Simulation summary

* Ta2Mo2O11 [C2/m]: hybrid DFT (HSE06) computed Eg 2.6 eV
* Mg15Sn16GeBP31 [P1]: r2SCANh computed Eg 1.6 eV
* Ba3Sr3Be2O8 [P1]: an optimally tuned hybrid with spin-orbit coupling computed Eg 5.2 eV
* Li2MgSnSe4 [Pmn2_1]: hybrid DFT (HSE06) computed Eg 2.6 eV [lab value: band gap 2.62 eV (orthorhombic diamond-like, powder, 300 K, UV-vis-NIR diffuse reflectance)]
* Sc2Zr3C5 [R-3m]: DFT (r2SCAN) computed Eg 0.0 eV
* MgZr3N [Pm-3m]: DFT (r2SCAN) computed Eg 0.0 eV
* PbCu8Si3Se12 [P1]: r2SCANh computed Eg 0.4 eV
* Pb6Y2HfSn2Te13 [P-1]: hybrid DFT (HSE06) computed Eg 1.3 eV
* LiMgB3C3 [R-3c]: hybrid DFT (HSE06) computed Eg 1.4 eV
* Tl4HfSe4 [P-1]: hybrid DFT (HSE06) computed Eg 1.8 eV
* BiZnReO6 [P2_12_12]: hybrid DFT (HSE06) computed Eg 2.9 eV
* BaCu2SiTe2Se2 [P3_121]: hybrid DFT (HSE06) computed Eg 1.9 eV